| formula | symmetry | case | functional | remark | result | experiment |
|---|---|---|---|---|---|---|
| MoRuCu | I4mm | - | optB88-vdW | - | N(E) within ~0.2 eV of E_F 0.995 states/eV per atom; mean carrier speed at the Fermi energy 2.410 10⁵ m/s | - |
| PbCO2Cl | C2/m | -1% biaxial strain in the (010) plane | MN15 | - | calculated E_g (direct) 6.165 eV | - |
| GeMgO6Y2 | No. 148 | - | AM05 | - | CBM effective mass 0.54 m₀ | - |
| infinite-layer CaCuO2 | - | - | LDA | - | lowest zone-center optical phonon frequency (negative if imaginary) 152.8 cm^-1 | - |
| KRbO2 | Imm2 | - | MACE-MPA-0 (machine-learned potential) | - | average volume per atom 21.9 A^3/atom | - |
| OSe3Sr4 | No. 166 | - | SevenNet-l3i5 (machine-learned potential) | - | Voigt–Reuss–Hill shear modulus 19.87 GPa; Hill Young's modulus E_H 52.20 GPa; elastic tensor component C11 65.61 GPa; elastic tensor component C12 42.45 GPa; elastic tensor component C13 32.12 GPa; elastic tensor component C33 75.25 GPa | - |
| zinc metatitanate (ZnTiO3) | No. 2 | +2% biaxial strain parallel to (001), zero out-of-plane strain | HSEsol | - | calculated band gap 4.88 eV | unstrained ZnTiO3 (R-3): band gap = 3.1 eV |
| NOP | No. 145 | - | r2SCAN+D4 | - | static ε_r 7.0 | - |
| B4 magnesium selenide | - | - | evGW0@PBEsol | - | calculated band gap 4.36 eV | MgSe (zinc blende, F-43m): band gap = 4.05 eV (300 K) |
| Al3As4In2Sb | No. 8 | - | MACE-MPA-0 (machine-learned potential) | - | lowest zone-center optical phonon frequency (negative if imaginary) 48.86 cm^-1 | - |
| calcium hafnate (CaHfO3) | No. 63 | - | HSE06 | - | crystal density 7.087 g cm⁻³; average nearest-neighbor distance 2.131 Å; cell length a 3.152 Å; lattice constant b 10.40 Å; c lattice constant 7.625 Å; average distance between Hf and its 6 nearest neighbours 2.095 Å | - |
| layered LiO2Rh | - | - | ωB97X | - | calculated E_g (direct) 8.812 eV | - |
| AuSbSr2 | No. 123 | - | vdW-DF3-opt2 | - | longitudinal wave speed c_L in a polycrystal 3.231 km/s; transverse sound velocity v_t of the polycrystalline aggregate 1.816 km/s; Debye characteristic temperature from elastic data 194.3 K | - |
| Pb6SeTe5 | No. 12 | - | HSE06 | - | average volume per atom 33.7 A^3/atom | - |
| RbTlPdF3Br | Pm | - | GW (G0W0 from HSE06) | - | calculated E_g (direct) 4.856 eV | - |
| Cs2GeP2 | Ibam | -3.6% biaxial strain in the (100) plane, other dimensions held | GGA-PBEsol | - | ΔE vs. the undeformed cell 17.95 meV/atom; direction-averaged in-plane stress σ_ip (positive for tension) -2.610 GPa | - |
| Nb2Ga | I4/mmm | - | HSE06 | - | calculated band gap 0.00 eV | - |
| Cu5Ge | R32 | - | LDA | without LO-TO splitting | highest optical phonon frequency at Γ 285 cm^-1 | - |
| Au2GaInSe4 | No. 121 | - | SevenNet-l3i5 (machine-learned potential) | without LO-TO splitting | highest optical phonon frequency at Γ 179 cm^-1 | - |
| Cu3In4 | No. 65 | at the lattice parameters of Rh3In4 | HSE06 | - | N(E) within ~0.2 eV of E_F 0.253 states/eV per atom | - |
| GeO4Ti | No. 119 | biaxial ε_∥ = +2%, (001) plane | GGA-PBEsol | - | ΔE vs. the undeformed cell 7.349 meV/atom; direction-averaged in-plane stress σ_ip (positive for tension) 5.455 GPa | - |
| BAl3N3P | Amm2 | - | r²SCAN | - | formation energy -1.05 eV atom⁻¹ | - |
| Pd5Sn7 | No. 107 | - | SevenNet-l3i5 (machine-learned potential) | - | average volume per atom 21.7 A^3/atom | - |
| Ba2MgSe6SrZn2 | No. 12 | - | SOGGA | - | average volume per atom 26.3 A^3/atom | - |
| MgGa | Cmcm | - | GGA-PBEsol | - | N(E) within ~0.2 eV of E_F 0.334 states/eV per atom; mean carrier speed at the Fermi energy 10.00 10⁵ m/s; intraband plasma frequency ω_p (isotropic average) 8.047 eV; directionally averaged resistivity–mean free path product 9.321 10⁻¹⁶ Ω m² | - |
| wurtzite cadmium selenide | No. 186 | uniaxial [11-20] strain of +0.75% | MS-B86bl | - | average volume per atom 29.6 A^3/atom | unstrained CdSe (P63mc): volume = 28.05 Å³/atom (diffraction) |
| ZrTaIr6 | P4/mmm | - | r²SCAN | - | phonon-limited basal-plane resistivity at 300 K 9.612 micro-ohm cm; 300 K lattice-scattering resistivity along c 9.267 micro-ohm cm; λ_ep 0.261; mean free path of electrons at 300 K 13.78 nm | - |
| Cs2LuAgBr6 | Fm-3m | - | revPBE0 | - | calculated E_g (direct) 5.379 eV | - |
| CMo3N3Zr | No. 156 | - | HSE06 | - | calculated band gap 0.00 eV | - |
| Mg3Rh4V | No. 166 | - | GGA-PBEsol | - | electrical resistivity at 300 K 18.4 micro-ohm cm | - |
| Br2I4MoRb2 | No. 139 | - | AM05 | - | net magnetization 0.22 Bohr magnetons per atom | - |
| Mo3S3Se2Te | P3m1 | +1.6% uniaxial strain along [1-100] | rVV10 | - | average volume per atom 20.8 A^3/atom | - |